Computed values

formula & symmetry & system & functional & remark & enthalpy of formation [eV atom⁻¹] & lab value \\
\hline
Sr$_8$ZnAg & Cmmm & - & DFT (LDA) & doubtful: it includes the strain energy of another functional's geometry & -0.04 & - \\
TaNbGe & Pnma & - & r2SCAN+SOC & - & -0.47 & - \\
MgSc$_2$Fe & P4/mmm & - & DFT (PBEsol) & - & -0.16 & - \\
Sr$_3$EuMg$_4$Bi$_8$ & Amm2 & - & DFT (r2SCAN) & - & -0.72 & - \\
TiSi2-type RuAl$_2$ & - & - & DFT (r2SCAN) & - & -0.77 & - \\
CaBe$_2$N$_2$ & I4/mcm & - & DFT (r2SCAN) & - & -1.28 & - \\
Mg$_2$CdSe$_3$ & Cc & - & DFT (PBEsol) & - & -1.00 & - \\
Fe2Rh5AuAl4 & I4/mmm & - & MACE-MPA-0 (machine-learned potential) & doubtful: it relaxed to a cell whose proportions differ from the given one's by over 8% & -0.63 & - \\
Lu$_2$Hf$_4$C$_3$N$_3$ & P2/m & - & hybrid DFT (HSE06) & doubtful: it includes the strain energy of another functional's geometry & -1.48 & - \\
Hf$_3$Zr$_3$CoIn$_2$ & P$\bar{6}$2m & - & PET-OMat-S (machine-learned potential) & - & -0.23 & - \\
Rb$_2$CuAgZn$_2$S$_4$ & C2/m & - & DFT (PBEsol) & - & -0.76 & - \\
MgCdSTe & Pmc21 & - & DFT (PBEsol) & - & -0.79 & - \\
Mg2MnI6 & P-31m & - & PET-OMat-S (machine-learned potential) & doubtful: it includes the strain energy of another functional's geometry & -0.99 & - \\
BaIr$_2$Sn$_2$ & I4/mmm & - & hybrid DFT (HSE06) & doubtful: it includes the strain energy of another functional's geometry & -0.52 & - \\
Cd$_5$S$_3$Te$_2$ & R3m & - & DFT (LDA) & doubtful: it includes the strain energy of another functional's geometry & -0.49 & - \\
Zn$_2$InAl$_2$ & I4/mmm & - & BEEF-vdW & - & 0.08 & - \\
LaRh$_4$Sn$_6$ & I$\bar{4}$2m & - & hybrid DFT (HSE06) & doubtful: it includes the strain energy of another functional's geometry & -0.78 & - \\
In$_6$NSb$_2$PAs$_2$ & Cm & - & DFT (LDA) & doubtful: it includes the strain energy of another functional's geometry & -0.07 & - \\
MnS$_6$F$_2$ & C2/m & isolated sheet, 1 layer & r2SCAN+rVV10 & not the ground state & -0.77 & - \\
ScSnTe & P4/nmm & - & DFT (r2SCAN) & - & -0.87 & - \\
BaSr$_4$Ca & Amm2 & - & DFT (PBEsol) & - & 0.01 & - \\
ScRu$_2$P$_2$ & I4/mmm & - & r2SCAN+SOC & - & -1.05 & - \\
InGa3AlP5 & Imm2 & - & hybrid DFT (HSE06) & doubtful: it includes the strain energy of another functional's geometry & -0.51 & - \\
ScIn$_3$Ga$_2$Al$_4$N$_{10}$ & C2 & - & MS0 & doubtful: it includes the strain energy of another functional's geometry & -0.82 & - \\
ZrPd2Au & I4/mmm & - & DFT (r2SCAN) & - & -0.76 & - \\
Au$_4$InSb$_3$ & Cm & - & DFT (r2SCAN) & doubtful: it includes the strain energy of another functional's geometry & -0.05 & - \\
Cs$_2$AgCuO$_4$ & Amm2 & - & r2SCAN+rVV10 & doubtful: it includes the strain energy of another functional's geometry & -0.97 & - \\
SrRuGe$_3$ & I4mm & - & hybrid DFT (HSE06) & doubtful: it includes the strain energy of another functional's geometry & -0.42 & - \\
Ti$_2$ZrS$_3$Se$_3$ & R3 & - & DFT (LDA) & doubtful: it includes the strain energy of another functional's geometry & -1.35 & - \\
Al$_3$As$_2$Sb & Pmn2$_1$ & - & hybrid DFT (HSE06) & - & -0.49 & - \\
CsBF$_4$ & Pnma & - & hybrid DFT (HSE06) & - & -3.19 & formation enthalpy -1888 kJ/mol, or -3.261 eV/atom (298.15 K, National Bureau of Standards critical evaluation of thermochemical measurements) \\
V$_3$C$_2$ & R$\bar{3}$c & - & PET-OMat-S (machine-learned potential) & - & -0.53 & - \\